Simulation summary

* strontium gold zinc silicide SrAuZnSi₂ (I-4m2, no. 119), (100) facet, 8.5 Å film: DFT-HSE06 density of states within about 0.2 eV of the Fermi level 0.298 states/eV per atom
* niobium iridium sulfide Nb₂IrS₆ (C2/m, no. 12), 2D form, 2 layers: vdW-DF (remark: doubtful) work function 5.13 eV
* rhombohedral antimony(III) telluride (R-3m, no. 166), Bi atom occupying a Sb lattice site (Bi_Sb), 1 in 14: PBE0 calculated widest gap near the Fermi level 0.946 eV, calculated gap between filled and empty levels 0.946 eV; vs experimental value: undoped Sb2Te3 (R-3m): band gap = 0.28 eV
* ScTiCo4Ga6 (Amm2): WC (remark: doubtful: the average over energy may be far from the value at the Fermi level itself, and can even change the other way) density of states within about 0.4 eV of the Fermi level 0.663 states/eV per atom
* Y-Sc-Au-Ag compound YScAuAg, (110)-oriented slab, about 10 Å thick: DFT-PBEsol calculated band gap 0.00 eV
* anti-rutile dititanium nitride, vanadium atom occupying a Ti lattice site, 25% V: DFT-HSE06 (remark: doubtful: the average over energy may be far from the value at the Fermi level itself, and can even change the other way) density of states within about 0.4 eV of the Fermi level 0.407 states/eV per atom
* Li-Tl compound LiTl (Pm-3m, no. 221), (110) facet, 12.1 Å film: DFT-PBEsol (remark: doubtful) surface energy 0.55 J/m²
* CoSb2-type rhodium diphosphide (100), 15.8 Å film: optB88-vdW electron affinity 5.28 eV